* zinc-blende BeSe in F-43m, -2% uniaxial strain along [110]: HSE06@PBE calculated band gap E_g 3.2 eV [measured: unstrained BeSe (F-43m): band gap = 4.2 eV]
* corundum-type V2O3: DFT (PBE) mean atomic volume 10 Å³ per atom [measured: volume = 9.91 Å³/atom (diffraction)]
* LiPF6 in No. 148, ε_biax = +3% in the (0001) plane, all other strains zero: DFT (PBEsol) effective mass of electrons 0.81 mₑ
* LiFe2P2O8 in Cm: r2SCAN meta-GGA largest local magnetic moment (spin contribution) 4.080 Bohr magnetons
* rutile SnO2 in No. 136, (001) biaxial strain, ε = +2%: DFT (PBEsol) (remark: without LO-TO splitting) maximum zone-center phonon frequency (no LO-TO splitting) 701 1/cm [measured: unstrained SnO2 (rutile, P42/mnm): highest zone-centre phonon = 782 cm⁻¹ (single crystal, B2g, Raman active)]
* LiPtCd2 in Fm-3m: DFT (PBEsol) mean atomic volume 17 Å³ per atom
* B2NP in No. 156: r2SCAN meta-GGA (remark: doubtful: it includes the strain energy of another functional's geometry) E_f -0.3 eV per atom
* HfSi3C4 in No. 156, at the lattice parameters of TiSi3C4: DFT (PBEsol) average distance from each atom to its closest neighbor 1.881 Å, average Hf-site bond length (4 nearest neighbors) 2.060 Å
* Ge3SiO8 in P2/m: revTPSS hole effective mass (harmonic mean over directions) 1.282 mₑ
* Sn4S5Se3 in No. 8: DFT (PBEsol) shortest S nearest-neighbour distance 2.575 Å, longest S–neighbour distance in the first coordination sphere 2.589 Å
* Na2TaNbO6 in No. 123: DFT-LDA E_f -2.8 eV per atom
* kesterite Cu2ZnGeSe4: DFT (PBE) (remark: doubtful: it includes the strain energy of another functional's geometry) E_f -0.3 eV per atom
* Ag3PO4 in C2/c: DFT-LDA effective mass of electrons 0.60 mₑ
* CsCl-type MnZn, (001) biaxial strain, ε = -0.8%: optB88-vdW density of electronic states g(E) within roughly 0.4 eV on either side of the Fermi level 0.681 states/eV per atom, largest local magnetic moment (spin contribution) 3.275 Bohr magnetons [measured: unstrained Mn0.50Zn0.50 (alloy, β1, CsCl type, Pm-3m): ordered moment = 3.4 μB (for Mn, canted, total Mn moment, neutron diffraction)]
* Lu4Ag2LiCuS8 in Cm, -2.25% biaxial strain in the (001) plane: PET-MAD-S 1.6 (machine-learned potential) mean atomic volume 21 Å³ per atom
* Li2TaPO6 in No. 148: DFT (PBE) Hill-averaged shear modulus G_H 125.0 GPa, Young's modulus (Voigt–Reuss–Hill average) 305.4 GPa, second-order elastic constant C11 340.1 GPa, second-order elastic constant C12 55.89 GPa, second-order elastic constant C13 137.0 GPa
* TaNbMo2 in No. 47: DFT-LDA mean atomic volume 16 Å³ per atom
* Fe3NiB4 in No. 44: SevenNet-l3i5 (machine-learned potential) min. optical phonon freq. at Γ (imag. as negative) 122.8 1/cm
* fluorite CdF2 in No. 225: DFT (PBE) min. optical phonon freq. at Γ (imag. as negative) 193.1 1/cm, average high-frequency dielectric constant 2.860, n_avg (long-wavelength limit, mean over directions) 1.691, birefringence (n_e − n_o) 0.000 [measured: electronic permittivity = 2.4 (fluorite), refractive index = 1.5726 (at 632.8 nm)]
* TlBiTe2 in No. 166: r2SCAN meta-GGA T_m 901.4 K [measured: melting point = 535 °C, or 808 K]
* RuRhAl2 in No. 123: MACE-MPA-0 (machine-learned potential) (remark: without LO-TO splitting) maximum zone-center phonon frequency (no LO-TO splitting) 327 1/cm
* LuY2N3 in Immm: MACE-MPA-0 (machine-learned potential) Hill-averaged shear modulus G_H 123.3 GPa, Young's modulus (Voigt–Reuss–Hill average) 293.8 GPa, ν (Hill average) 0.191, aggregate compressional wave velocity V_P 6.520 km s⁻¹, v_t (polycrystal) 4.029 km s⁻¹, Debye temperature from elastic constants 544.1 K
* TiPtS4 in No. 164: PBE+D3(BJ) (remark: without LO-TO splitting) maximum zone-center phonon frequency (no LO-TO splitting) 361 1/cm
* LiScFe2O4 in No. 123: SevenNet-l3i5 (machine-learned potential) mean atomic volume 11 Å³ per atom